We ran LDA on anhydrite (CaSO4) (Cmcm) (remark: doubtful: it includes the strain energy of another functional's geometry) and found that its formation energy is -2.6 eV per atom. Experimentally, it has a formation enthalpy of -1434 kJ/mol (high-temperature oxide melt solution calorimetry). When ordered Sn₀.₂Ge₀.₈S (Cm) is calculated with MACE-MPA-0 (machine-learned potential), the formation energy is -0.2 eV per atom. We ran LDA on TiCo₂Hg intermetallic (Fm-3m) and found that its formation energy is -0.1 eV per atom. When Ag₂Cu₇Sn₂Bi intermetallic (P3m1) is calculated with SevenNet-l3i5 (machine-learned potential) (remark: doubtful: it relaxed to a cell whose proportions differ from the given one's by over 8%), the formation energy is 0.1 eV per atom. When Pt2AuAg (Pmm2) is calculated with PBE (remark: doubtful: it includes the strain energy of another functional's geometry), the formation energy is 0.0 eV per atom. When MgZn5S6 (R3) is calculated with PBEsol, the formation energy is -0.9 eV per atom. We ran r²SCAN on HfZr3C2Ge2 (Cmm2) and found that its formation energy is -0.2 eV per atom. We ran r2SCAN+D4 on ordered CdSe₀.₄Te₀.₆ (Cm) (remark: doubtful: it includes the strain energy of another functional's geometry) and found that its formation energy is -0.6 eV per atom. When the strontium zirconium titanium oxide Sr₂ZrTiO₆ (I4/m) is calculated with PBE, the formation energy is -3.2 eV per atom. We ran PET-OMat-S (machine-learned potential) on ordered Sn₀.₆₂₅Ge₀.₁₂₅Si₀.₂₅ (Cm) and found that its formation energy is 0.1 eV per atom. When Ti4RuNi3Si4 (Pm) is calculated with r²SCAN, the formation energy is -0.8 eV per atom. We ran r2SCAN+D3(BJ) on WMoSe₂Te₂ (P3m1) and found that its formation energy is -0.4 eV per atom. We ran PET-OMAD-S (machine-learned potential) on ZnSiSb₂ (P3m1) and found that its formation energy is 0.1 eV per atom. We ran r2SCAN+rVV10 on Ga₂SbCl (P-6m2) (remark: doubtful: it includes the strain energy of another functional's geometry) and found that its formation energy is -0.2 eV per atom. We ran PET-OMat-S (machine-learned potential) on Pt₂Co₂SiTi₃ (Pm) and found that its formation energy is -0.6 eV per atom. When AgMg₃ intermetallic (P6₃/mmc) is calculated with LDA (remark: doubtful: it includes the strain energy of another functional's geometry), the formation energy is -0.1 eV per atom. We ran PET-MAD-S 1.6 (machine-learned potential) on Ti₄ZnGeC₂ (P-6m2) and found that its formation energy is -0.8 eV per atom. We ran MACE-MPA-0 (machine-learned potential) on InBPSb (Pmm2) and found that its formation energy is 0.1 eV per atom. When Zr₂NSe (P4/mmm) is calculated with SevenNet-0 (machine-learned potential), the formation energy is -1.0 eV per atom. When Hf₄Zr₃Mn intermetallic (Pmm2) is calculated with PBE, the formation energy is 0.1 eV per atom. We ran r²SCAN on ordered Sn₀.₅Si₀.₅O₂ (P2) (remark: doubtful: it includes the strain energy of another functional's geometry) and found that its formation energy is -2.3 eV per atom. When ordered CaSe₀.₅Te₀.₅ (P-6m2) is calculated with optB88-vdW, the formation energy is -1.9 eV per atom. We ran PBEsol on the silver niobium osmium oxide Ag₂NbOsO₆ (R-3) and found that its formation energy is -1.3 eV per atom. We ran PBEsol on CdB₄Sn (Pmmm) and found that its formation energy is 0.5 eV per atom.